Calculated properties

alpha-Ga2O3 (R-3c) was studied in BLYP, where its computed energy gap equals 2.65 eV. In the lab, it shows a band gap of 5.1 eV (α, corundum).
A 2D sheet of indium(I) iodide (Cmcm, orthorhombic) (2 layers) was studied in DFT-r2SCAN, where its computed energy gap equals 1.94 eV.
Within DFT-PBEsol, OTi2Zr (100) (Cmmm, orthorhombic) (11.7 Å film) is found to have a computed energy gap of 0.00 eV.
Within DFT-PBEsol, cubic zirconium oxysulfide (001) (8.5 Å film) is found to have a computed energy gap of 1.98 eV.
The (10-10) surface of Sn3STe2 (P-3m1) (3.7 Å film) was studied in DFT-PBEsol, where its computed energy gap equals 0.00 eV.
A (001) slab of ordered W0.5Mo0.5 (about 10 Å thick ({211} on the underlying cubic axes), with Nb for the outermost W) was studied in DFT-PBEsol, where its computed energy gap equals 0.00 eV.
Within HSE06@PBE, Bi2CaMg2 (11-20) (P-3m1, trigonal) (7.1 Å film) is found to have a computed energy gap of 0.87 eV.
Within DFT-r2SCAN, ordered Mg0.5Zn0.5O (11-20) (R3m, rhombohedral) (6.5 Å film) is found to have a computed energy gap of 2.39 eV. Experimentally, Mg0.5Zn0.5O (alloy, P63mc) has a band gap of 4.5 eV (film).
Within HSE06@PBE, tantalum pentoxide (010) (Cmmm, orthorhombic) (19.7 Å film) is found to have a computed energy gap of 2.95 eV. In experiments on bulk Ta2O5 (phase not stated), the band gap is 4.0 eV.
A 2D sheet of thallium(I) oxide (R-3m, rhombohedral) (3 layers) was studied in HSE03, where its computed energy gap equals 1.11 eV.
Within DFT-PBEsol, FeMnNiPt (110) (P4mm, tetragonal) (11.4 Å film) is found to have a computed energy gap of 0.00 eV.
CoNiSi4 (11-20) (R-3m, rhombohedral) (3.8 Å film) was studied in DFT (LDA), where its computed energy gap equals 0.00 eV.
Al2InSbSr (11-20) (P3m1, trigonal) (4.5 Å film) was studied in DFT-PBE, where its computed energy gap equals 0.54 eV.
Al9BaFeNi (P-6m2, hexagonal) was studied in DFT-PBE, where its computed energy gap equals 0.00 eV.
Al7P3Sb4 (C2, monoclinic) was studied in PBE+D3, where its computed energy gap equals 1.20 eV.
ordered Sc0.5In0.5N (110) (P4/mmm, tetragonal) (6.9 Å film) was studied in DFT-HSE06, where its computed energy gap equals 0.48 eV.
B1 magnesium selenide (001) (13.6 Å film) was studied in HSE06@PBE, where its computed energy gap equals 2.71 eV. In experiments on bulk MgSe (zinc blende, F-43m), the band gap is 4.05 eV (300 K).
CeCo2Si2 (100) (I4/mmm, tetragonal) (5.8 Å film) was studied in r2SCAN+rVV10, where its computed energy gap equals 0.00 eV. As measured, bulk CeCo2Si2 (I4/mmm) has a band gap of 0 eV (a metal, no gap).
Within HSE06@PBE, a 2D sheet of GeMgO6Si2 (R3, rhombohedral) (2 layers) is found to have a computed energy gap of 3.32 eV.
A 2D sheet of ordered TaS0.5Se1.5 (R3m, rhombohedral) (1 layer) was studied in PBE+D3(BJ), where its computed energy gap equals 0.00 eV.
ordered Ba0.2Sr0.8O (010) (Immm, orthorhombic) (7.8 Å film) was studied in DFT-PBE, where its computed energy gap equals 2.18 eV.
sodium chloride (I4/mmm, tetragonal) was studied in GW (G0W0@PBEsol), where its computed energy gap equals 7.68 eV. In experiments on NaCl (rock-salt, Fm-3m), the band gap is 8.5 eV (approximate).
Within DFT-r2SCAN, Mg3Pb2Se6Sn (C2/m, monoclinic) is found to have a computed energy gap of 0.88 eV.
ordered CdS0.5Se0.25Te0.25 (010) (Cm, monoclinic) (10.7 Å film) was studied in DFT-r2SCAN, where its computed energy gap equals 1.79 eV.